- ThCu3 (space group P63/mmc), (10-10) surface, slab: large: RPBE ΔE_S (RPBE) -2.404 eV
- Tl2CdSnTe4 (space group I-42m, #121): HSE06 with spin-orbit coupling where it matters, at 300 K m*_DOS,h (HSE06) 0.50 m_e
- La7LuTa8O8N16 (space group Cm, #8): HSE mass density 9.38 g/cm^3, E_hull (compound itself excluded from the hull) 61 meV/atom
- ZnGeSbAs (space group Cc, #9): a search for surface states (r²SCAN+rVV10) (remark: may differ on a face or cut of like energy; a narrow gap among heavy atoms, without spin-orbit coupling) calculated energy depth to which empty surface states extend into the bandgap 0.19 eV, calculated in-gap extent of occupied surface states above the bulk VBM 0.00 eV, calculated energy range of the band gap covered by surface states 0.19 eV
- NdCuO2 (space group R-3m), neutral O vacancy, O-rich: r²SCAN energy of formation 5.39 eV
- YTi4N4 (space group I4/m, #87): r²SCAN mean atomic volume 11.6 Å³ per atom
- NaCuHfSe3 (space group Pnma, #62), neutral Va_{Cu} defect: r²SCAN change in net magnetic moment per vacancy 0.00 μ_B
- Nb3MoSe8 (space group Pm, #6): rev-vdW-DF2 calculated energy gap 0.00 eV
- Os3Ge7 (space group Im-3m, #229): r²SCAN magnetic moment 0.00 Bohr magnetons per atom
- molybdenum sulfoselenide (space group Pnma, #62): HSE calculated smallest direct gap 1.91 eV
- NaZn(SO4)F (space group C2/c, #15): r²SCAN+U mean atomic volume 11.6 Å³ per atom
- CaSc5Pd6 (space group P4/mmm, #123): r²SCAN compression modulus 103 GPa
- La24Al7MoO48 (space group Cm, #8): GGA-PBEsol (remark: the magnetic order is undecided) magnetic moment 0.04 Bohr magnetons per atom
- Sc2GaVO6 (space group Ibca): r²SCAN+U largest local moment 1.52 μ_B, μ_0M 0.00 T, energy change from FM to the most stable non-FM ordering -5 meV per magnetic atom
- Zn4InGaO7 (space group P6_3/mmc, #194), (11-21) facet: r²SCAN γ_surf 1.27 J/m^2
- Ca5Ir19P12 (space group P-62m, #189): r²SCAN elongation ratio of the Wulff shape 1, flatness of the equilibrium crystal shape 1.11, dominant facet family's share of the equilibrium crystal shape (ECS) area 38 %, weighted surface energy γ̄ (Wulff shape) 1.468 J/m^2, E_f of a 5 nm nanoparticle -0.629 eV atom⁻¹, equilibrium morphology sphericity 0.96
- AgCd8In15Br32 (space group Cm, #8): HSEsol calculated energy gap 2.53 eV
- Mg2TiIr3 (space group P-3m1, #164): r²SCAN magnetic moment 0.00 Bohr magnetons per atom
- CeAgAs2 (space group P4/nmm, #129): r²SCAN+rVV10 (remark: the magnetic order is undecided) magnetic moment 0.18 Bohr magnetons per atom; vs experimental value: CeAgAs2 (orthorhombic ordered variant of HfCuSi2 type, Pbcm): saturation moment per atom 0.3 μB (single crystal, in a saturating field, 2 K, isothermal magnetisation)
- lanthanum stannate (space group Fd-3m, #227), neutral Va_{O} defect: r²SCANh change in net magnetic moment per vacancy 0.00 μ_B
- triclinic nickel(II) metavanadate: r²SCAN+U surface V_O formation energy 1.99 eV
- TiTaC (space group C2/m, #12): r²SCAN mass density 9.96 g/cm^3, E_hull (compound itself excluded from the hull) 46 meV/atom, cohesion energy 7.41 eV atom⁻¹, N(E_F) 0.48 per eV per atom
- Mg2MnWO6 (space group R3): r²SCAN mean atomic volume 10.8 Å³ per atom
- HoBi3Si6O18 (space group P3, #143), no spin: r²SCANh mean atomic volume 13.4 Å³ per atom
- Hf6Ir7Al16 (space group Fm-3m): r²SCAN magnetic moment 0.00 Bohr magnetons per atom
- Mg6SiO8 (space group Fm-3m, #225): HSE calculated energy gap 6.84 eV
- Cu8Si (space group I4/mmm, #139), (100) facet: r²SCAN E_vac − E_F 4.73 eV
- Pt3Ga5Ge (space group C2/c, #15): r²SCAN mass density 10.61 g/cm^3, E_hull (compound itself excluded from the hull) 4 meV/atom, cohesion energy 4.48 eV atom⁻¹, N(E_F) 0.40 per eV per atom
- InB3O6 (space group C2): r²SCAN modulus of rigidity (G) 22 GPa, elastic modulus 61 GPa
- La2Ti3O9 (space group Pmmm): r²SCAN modulus of rigidity (G) 95 GPa, elastic modulus 245 GPa
- lithiowodginite (LiTa3O8): HSE magnetic moment 0.00 Bohr magnetons per atom
- Rb3GaSb2 (space group Ibam): r²SCAN+rVV10 magnetic moment 0.00 Bohr magnetons per atom